beta-Ge3N4 (space group P63/m), (0001) surface, 4.6 Å film | PBEsol | valence band maximum below the vacuum level: 6.14 eV
ordered YTa0.5Nb0.5O4 (space group C2), N-on-O substitution (site 4 of 4), 1 of 16 replaced | PBEsol | theoretical largest E_g near the Fermi energy: 2.446 eV | theoretical gap between the highest occupied and lowest unoccupied levels: 0.485 eV
AlMo3C2 MAX phase, Pb-on-Al substitution, 25% Pb doping | r²SCAN | DOS near E_F (about ±0.4 eV): 0.668 states/eV per atom
ordered Cd0.6Zn0.4S0.6Se0.4(11-20) (space group R3m), 6.1 Å thick | r²SCAN | valence band maximum below the vacuum level: 6.04 eV
ordered Cd0.5Zn0.5SiO3 (space group R3), neutral interstitial Si, 40-atom host supercell, chemical potentials taken from the elemental phases | PBEsol | formation enthalpy: 5.90 eV
FeNiSb (space group R3m), neutral Sb vacancy, supercell of 24 atoms | r²SCAN | theoretical gap between the highest occupied and lowest unoccupied levels: 0.000 eV
BaCO3(100) (space group C2/m), 6.7 Å thick | PBEsol | electron affinity χ: 1.48 eV
BP (space group P6_3/mmc), 2D sheet, 2L | r²SCAN | valence band maximum below the vacuum level: 5.34 eV
ordered ZnS0.5Se0.5(11-20) (space group P3m1), 9.9 Å thick | PET-OMat-S (machine-learned potential) | surface energy: 0.31 J/m2
Ba2LaTaO6 (space group C2/m), neutral Ta interstitial, 30-atom cell | PBEsol | max. displacement of host atoms: 0.677 Å
NiRbCl3 (space group P6_3/mmc) | PBE | unit-cell edge length a: 7.111 Å | c lattice constant: 5.977 Å | volumetric mass density: 3.178 g cm⁻³ | mean nearest-neighbor separation: 2.643 Å | mean separation ⟨d⟩ between rubidium and its 12 closest neighbors: 3.638 Å; vs lab value: a = 6.955, c = 5.906 Å (diffraction)
CdCsF3 (space group R-3m), Au-on-Cd substitution, ε_biaxial = +3%, strain plane (111) in the ordered-cell basis, Au doping level 14.3% | PBE | unit-cell edge length a: 6.641 Å | c lattice constant: 7.738 Å | average distance from the dopant site to its 6 nearest neighbors: 2.346 Å | atomic volume change ΔΩ/Ω_0: 0.638 %